Simulation summary

Compound, Space group, System, Functional, Result, measured
CrFeB2, Amm2, -, DFT (r2SCAN), net magnetization 0.7 μ_B/atom, -
SnGeSe4, P-42c, -, DFT (PBEsol), length of lattice vector a 5.840 Å; c-axis length 9.928 Å; crystallographic density D_x 4.976 g/cm3; average distance from each atom to its closest neighbor 2.405 Å; average distance from Se to its 2 nearest neighbors 2.468 Å, -
Sn2PbSiO8, Cmm2, on the lattice of Sn2GeSiO8, DFT (r2SCAN), average distance from each atom to its closest neighbor 1.848 Å; average nearest-neighbor distance at the 6-coordinate Pb site 2.067 Å, -
SrAuSF, "P4/nmm, #129", -, r2SCAN+SOC, V/N 19 Å3/atom, -
ZrSnS2Te2, P3m1, -, DFT-LDA, density of states N(E) averaged over approximately E_F ± 0.2 eV 0.226 states/eV per atom, -
V3Al4, "Immm, #71", -, hybrid DFT (HSE06), density of states N(E) averaged over approximately E_F ± 0.2 eV 0.401 states/eV per atom, -
MgTe, Fm-3m, -, WC+SOC, calculated E_g 0.2 eV, MgTe (F-43m): band gap 3.6 eV
Sr2CrSbO6, "C2/m, #12", -, PBEsol+DMFT, maximum PM-phase persistent d-shell moment 2.920 μ_B; largest instantaneous d-shell moment m_inst 3.058 μ_B, -
GeSi7, "Cm, #8", -, hybrid DFT (HSE06), calculated E_g 1.1 eV, -
MoCu6Al, "P4/mmm, #123", -, PET-OMat-S (machine-learned potential), arithmetic mean of the Voigt and Reuss shear moduli 33.11 GPa; VRH Young's modulus 92.28 GPa; elastic tensor component C11 243.9 GPa; elastic tensor component C12 43.53 GPa; elastic tensor component C13 138.6 GPa; elastic tensor component C33 177.0 GPa, -
CsRb3S2, "P-4m2, #115", -, PET-OMat-S (machine-learned potential), elastic tensor component C44 5.10 GPa; Poisson's ratio (Hill) 0.300; longitudinal sound velocity v_l (polycrystalline) 2.823 km/s; shear sound speed (polycrystalline) 1.509 km/s; elastic Debye temperature θ_D 144.6 K, -
Rh3Al5, Cmm2, on the lattice of Ag3Al5, revTPSS, density of states N(E) averaged over approximately E_F ± 0.2 eV 0.506 states/eV per atom, -